Simulation summary

r²SCAN+SOC predicts that TaCo2Al in Fm-3m (-2.25% biaxial strain in the (001) plane) has a DOS near E_F (about ±0.2 eV) of 0.208 states/eV per atom, a maximum atom-resolved spin moment of 1.145 μ_B and a maximum absolute m_orb over all atomic sites of 0.044 μ_B. Experiment gives unstrained TaCo2Al (Fm-3m) an ordered moment of 0.75 μB (for Co).

EAM (force field) gives TiNiCo4 in F-43m (remark: without LO-TO splitting) a highest Γ-point phonon frequency of 451 cm⁻¹.

PBEsol+DMFT gives WNi4 in I4/m a long-time d-shell moment in the paramagnet (maximum over sites) of 0.085 μ_B, a highest instantaneous on-site magnetic moment of the d electrons of 1.043 μ_B and a quasiparticle mass renormalisation of 1.372.

PBEsol+SOC gives WMoSi2C4 in P3m1 a DOS near E_F (about ±0.2 eV) of 0.386 states/eV per atom.